How well do first-principles methods describe SrTiN2 (P4/nmm)?

Band gap. In the lab it is 1.63 eV (polycrystal, optical absorption edge). Calculations give 1.16 eV with r2SCAN+rVV10, 1.18 eV with r2SCAN, 0.81 eV with PBE, 0.67 eV with LDA, 0.72 eV with PBEsol, 1.96 eV with HSE06, 1.51 eV with TASK, 1.87 eV with HSEsol, 2.06 eV with GW (G0W0 from r2SCAN), 1.88 eV with GW (G0W0 from PBE), 1.94 eV with HSE06+D3, 0.82 eV with optB88-vdW, 1.61 eV with mBJ and 0.68 eV with AM05.

Lattice constant a. In the lab it is 3.882 Å (powder, diffraction) and 3.88 Å (powder X-ray diffraction). Calculations give 3.898 Å with PBE, 3.884 Å with r2SCAN, 3.855 Å with PBEsol and 3.866 Å with HSE06.

Lattice constant c. Measurements give 7.701 Å (powder, diffraction) and 7.699 Å (powder X-ray diffraction). Calculations give 7.719 Å with r2SCAN, 7.646 Å with PBEsol, 7.758 Å with PBE and 7.699 Å with HSE06.